DFT results

Fe<sub>5</sub>B<sub>6</sub> (Cmmm, #65) by r2SCAN -> average volume per atom 8 A^3/atom
Na<sub>5</sub>Hg<sub>2</sub> (Ibam, #72) by r2SCAN -> average volume per atom 29 A^3/atom
Ba2ZnAs2 (Ibam) by r2SCAN -> average volume per atom 31 A^3/atom [measured: volume = 30.14 Å³/atom (200 K, diffraction)]
LiLa(CO<sub>3</sub>)<sub>2</sub> (C2/c, #15) by r2SCAN+rVV10 -> average volume per atom 11 A^3/atom
Nb<sub>2</sub>Co<sub>3</sub>Ge (P6<sub>3</sub>/mmc, #194) by r2SCAN+rVV10 -> average volume per atom 14 A^3/atom
Fe<sub>6</sub>Ge<sub>5</sub> (C2/m, #12) by r2SCAN -> average volume per atom 13 A^3/atom
Ag<sub>6</sub>InSb (Pmm2, #25) by r2SCAN -> average volume per atom 19 A^3/atom
ScCrC<sub>2</sub> (P6<sub>3</sub>/mmc, #194) by r2SCAN+rVV10 -> average volume per atom 10 A^3/atom
Ag<sub>8</sub>InAl<sub>7</sub>O<sub>16</sub> (P-3m1, #164) by HSE06 -> average volume per atom 11 A^3/atom
Y<sub>16</sub>CoW<sub>7</sub>O<sub>48</sub> (P1, #1) by r2SCAN0 -> average volume per atom 13 A^3/atom
ordered Hf<sub>0.375</sub>Zr<sub>0.625</sub>N (R-3m, #166) by LDA -> average volume per atom 11 A^3/atom
Ag2GaAlS4 (I-4) by r2SCAN -> average volume per atom 21 A^3/atom
MgHgF4 (P21/c) by r2SCAN+rVV10 -> average volume per atom 12 A^3/atom
EuPd<sub>2</sub>Al (Pnma, #62) by r2SCAN -> average volume per atom 19 A^3/atom
Nb<sub>4</sub>Al<sub>2</sub>C (Fd-3m, #227) by r2SCAN -> average volume per atom 15 A^3/atom
orthorhombic lanthanum copper oxide by r2SCAN -> average volume per atom 14 A^3/atom [measured: volume = 13.58 Å³/atom (diffraction)]
post-perovskite aluminum(III) oxide by r2SCAN+rVV10 -> average volume per atom 8 A^3/atom [measured: Al2O3 (R-3c): volume = 8.48 Å³/atom (diffraction)]
CuScSnS<sub>3</sub> (Cmc2<sub>1</sub>, #36) by HSE06+D3 -> average volume per atom 19 A^3/atom
rubidium aluminium tungstate (P-3m1, #164) by r2SCAN+U -> average volume per atom 17 A^3/atom
AgMg<sub>2</sub>GaTe<sub>4</sub> (I-42m, #121) by HSE06+D3 -> average volume per atom 31 A^3/atom
SbAsS<sub>3</sub> (P2<sub>1</sub>/c, #14) by r2SCAN+rVV10 -> average volume per atom 25 A^3/atom
CaAg4Al (Cmmm) by r2SCAN -> average volume per atom 20 A^3/atom
CdIn2GeN4 (I-42m) by r2SCAN -> average volume per atom 14 A^3/atom
La4AuTe3 (Cmmm, #65) by r2SCAN+rVV10 -> average volume per atom 33 A^3/atom
BaSrBiInO6 (F-43m) by B3LYP -> average volume per atom 15 A^3/atom
CaIrZn<sub>3</sub> (Pnma, #62) by r2SCAN -> average volume per atom 19 A^3/atom
dirubidium peroxide (Immm, #71) by r2SCAN -> average volume per atom 22 A^3/atom
HfP2O7 (P21/c) by r2SCAN -> average volume per atom 15 A^3/atom
orthorhombic La2CoO4 (Cmce) by r2SCAN+U -> average volume per atom 14 A^3/atom [measured: volume = 13.50 Å³/atom (diffraction)]
BiGeTe<sub>3</sub> (P-31m, #162) by vdW-DF-cx -> average volume per atom 33 A^3/atom
BaAg<sub>4</sub>Ga<sub>2</sub> (Cmmm, #65) by r2SCAN -> average volume per atom 22 A^3/atom
Sc<sub>2</sub>BiSe (R-3m, #166) by r2SCAN -> average volume per atom 24 A^3/atom